compound	symmetry	case	method	remark	work function [eV]	measured
MoTiSi4(110) surface	F222	film 4.1 angstroms in thickness	PBEsol	-	3.98	-
Ta2O5	-	thin film exposing the (010) face, thickness ~13 Å, Se replacing the outermost O atoms	PBEsol	-	4.40	-
FeB-type HfSi(100) surface	Pnma	film 13.6 angstroms in thickness	WC	-	2.78	-
Tc(001) surface	Fm-3m	film 9.7 angstroms in thickness	PBE	-	4.48	Tc (P63/mmc): work function 4.58 eV (polycrystal)
GaCu2Ba(11-20) surface	R-3m	film 6.5 angstroms in thickness	r2SCAN+D3(BJ)	-	3.02	-
hcp Pd	P63/mmc	(10-10) surface, 7.1 Å film	r2SCAN	-	5.24	Pd (phase not stated): work function 5.2 eV (approximate, in vacuum)
Al2Pd(311) surface	Fm-3m	film 7.1 angstroms in thickness	r2SCAN	-	4.50	-
bcc Fe(111) surface	-	film 8.1 angstroms in thickness	PBEsol	-	4.00	work function 4.81 eV ((111) face)
NbSe2	P6_3/mmc	free-standing 2D crystal, 1-layer-thick film	rev-vdW-DF2	-	5.08	-
TaWSi4	Cmmm	(010) surface, 11.9 Å film	PBEsol	-	4.33	-
WSi2	-	thin film exposing the (110) face, thickness ~9 Å, Ta replacing the outermost W atoms	LDA	-	4.58	-
BiSb3Te6	-	tellurium-site phosphorus (site 5 of 6) in a sheet, 1/12 substitution	PBE+D3	doubtful	4.80	-
K	Im-3m	(111) surface, 12.2 Å film	PBE	doubtful: the k-mesh, or the interpolation on it, may be too coarse	2.25	K (Im-3m): work function 2.2 eV (approximate value, photoelectric)
D019 Co3Mo(0001) surface	P6_3/mmc	film 8.2 angstroms in thickness	r2SCAN	doubtful	4.88	-
body-centered tetragonal In(100) surface	-	film 16.8 angstroms in thickness	r2SCAN	-	3.96	In (I4/mmm): work function 4.1 eV
TaNbP2	Pc	(010) surface, 4.7 Å film	PBE	-	4.75	-